Simulation summary

formula & space group & case & method & remark & result & experiment \\
\hline
Sr$_{2}$Zr$_{3}$O$_{8}$ & #12 & point defect Va$_{\mathrm{Zr}}$, site 4h at 0 0.26 0.5 & r2SCAN with HSE06 band edges & further charges may be stable & N$_{unpaired}$ (q = +3) 1; N$_{unpaired}$ (q = +2) 0.00; N$_{unpaired}$ (q = +1) 1; N$_{unpaired}$ (q = -1) 1; N$_{unpaired}$ (q = -2) 0.00; N$_{unpaired}$ (q = -4) 0.00 & - \\
CuBeGaSe$_{3}$ & #8 & point defect Va$_{\mathrm{Cu}}$, in the growth that favours it most & r2SCAN with HSE06 band edges & further charges may be stable & E$_{form}$ (E$_{F}$ at midgap) -0.53 eV & - \\
CrTi$_{2}$O$_{5}$ & #2 & (010) surface, top layer Cr$_{2}$O$_{2}$, then O, from the bulk band edges & hybrid DFT (HSE06) & - & ionization energy 4.43 eV & - \\
ordered Ga$_{0.75}$Al$_{0.25}$P & #215 & Al$_{\mathrm{i}}$ diffusion, ion charge: 3, path: the easiest & HSE06 on a learned potential's paths & - & E$_{m}$ 1.26 eV & - \\
SnP$_{3}$ (tin triphosphide) & #166 & - & DFT (r2SCAN) & - & calculated E$_{g}$ 0.00 eV & - \\
AsTeSe$_{4}$ & #12 & (11$\bar{1}$) surface, top layer AsTe, then Se & r2SCAN+rVV10 & - & E$_{vac}$ − E$_{F}$ 4.94 eV & - \\
Ag$_{2}$CdSiSe$_{2}$S$_{2}$ & #5 & point defect F$_{\mathrm{S}}$ & r2SCAN with HSE06 band edges & - & E$_{ZPL}$ (hole capture, initial charge -1) 1.12 eV; E$_{rel}$ (h⁺ capture at q = -1) 0.28 eV; ⟨ħω⟩ (h⁺ capture, initial q = -1) 26 meV; lower-bound Huang-Rhys factor for capture of a hole by the defect with charge -1 10.9; classical activation barrier to radiationless hole capture at a centre of charge -1 0.62 eV; free-to-bound emission peak (radiative hole capture, initial q = -1) 0.84 eV & - \\
LiC12 & P6/mmm & (0001) surface, ending in 6 C over Li & r2SCAN+rVV10 & - & cleavage energy per unit area 29.7 meV/Å^2; average surface stress (f$_{xx}$ + f$_{yy}$)/2 (positive in tension) -0.1 N/m & - \\
α-SnO & P4/nmm & interstitial H & hybrid DFT (HSE06) & at or just beyond a band edge in HSE06 & E(1+/1-) - E$_{VBM}$ 0.71 eV; E$_{CBM}$ - E(1+/1-) -0.10 eV & - \\
oP10-chromium tetraboride & - & - & DFT (r2SCAN) & - & atomic volume 7.3 Å^3/atom & CrB4 (Immm): volume = 7.48 Å³/atom (293 K, diffraction) \\
SrInAsO & P63mc & (10-10) surface, ending in half a plane of In2O2 over SrAs, from the bulk band edges & DFT (r2SCAN) & - & ionization energy 4.10 eV & - \\
Ca$_{5}$Ir$_{3}$O$_{12}$ & #189 & dilute Pt dopant & DFT (r2SCAN) & it replaces Ir & solution energy at the solubility limit -0.27 eV; solute relaxation volume 0.6 Å³ per solute atom & - \\